DFT results

crystal & symmetry & case & theory & remark & result & experiment \\
\hline
LaAlO$_3$ & P3m1 & - & LDA & - & hole effective mass (harmonic mean over directions) 1.129 m_e & - \\
GeBiInSe4 & - & sheet & r²SCAN & - & theoretical minimum vertical band gap 1.092 eV & - \\
ordered Sn$_{0.625}$Si$_{0.375}$ & P3m1 & - & GFN1-xTB (tight binding) & without LO-TO splitting & highest-frequency Γ mode without LO–TO splitting 375 cm-1 & - \\
InBr & Cmcm & - & GGA-PBE & - & hole effective mass (harmonic mean over directions) 0.321 m_e & - \\
LiGdSe$_2$ & R$\bar{3}$m & - & HSE06 & - & net magnetic moment μ 1.75 μ_B/atom & - \\
Ba$_4$AlSn$_3$ & Pmm2 & ε$_{biax}$ = +3.6% in the (001) plane & RPBE & - & N(E) within ~0.2 eV of E$_F$ 0.448 states/eV per atom; strain energy per atom 17.74 meV per atom; mean in-plane stress σ$_∥$ (positive = tensile) 1.832 GPa & - \\
ordered NiGe$_{0.25}$Si$_{0.75}$ & P2$_1$ & under 8 GPa pressure & GGA-PBE & - & N(E) within ~0.4 eV of E$_F$ 0.264 states/eV per atom & - \\
Ba2ZrTiO6 & P4mm & - & WC & doubtful: it includes the strain energy of another functional's geometry & energy relative to the P4/mmm phase -8.18 meV per atom & - \\
Zn$_{2}$KBO$_{3}$Cl$_{2}$ & R32, rhombohedral & biaxially strained by +1.6% in the (0001) plane, cell otherwise fixed & HSE06@PBE & - & theoretical energy gap 5.68 eV & unstrained Zn2KBO3Cl2 (R32): optical gap 6.42 eV (UV absorption edge) \\
ordered In$_{0.25}$Ga$_{0.25}$Al$_{0.5}$N & P$\bar{4}$2m & - & HSE06@PBE & - & theoretical energy gap 3.26 eV & - \\
MnCoNi$_2$B$_2$ & Fmm2 & - & GGA-PBEsol & - & theoretical energy gap 0.00 eV & - \\
CoNiO$_3$ & R$\bar{3}$ & - & LDA & - & net magnetic moment μ 0.00 μ_B/atom & - \\
W4Mo3 & Fmm2 & -1.5% biaxial strain in the (001) plane, other dimensions held & GGA-PBE & - & N(E) within ~0.2 eV of E$_F$ 0.529 states/eV per atom & - \\
As1 Br1 Fe2 & P$\bar{6}$m2, hexagonal & - & rev-vdW-DF2 & - & N(E) within ~0.2 eV of E$_F$ 0.920 states/eV per atom; average Fermi velocity 2.025 10⁵ m/s; near-E$_F$ spin polarization -53.21 %; maximum local spin moment 1.850 Bohr magnetons & - \\
Zn$_2$PI & - & 2D sheet & GGA-PBEsol & - & ⟨d$_{NN}$⟩ 2.395 Å; thickness t measured between outermost atomic centres 3.814 Å; a-axis lattice constant 4.013 Å; average of the 3 shortest interatomic distances from the I site 2.760 Å & - \\
VN & P63/mmc & - & GGA-PBEsol & - & N(E) within ~0.4 eV of E$_F$ 0.456 states/eV per atom & - \\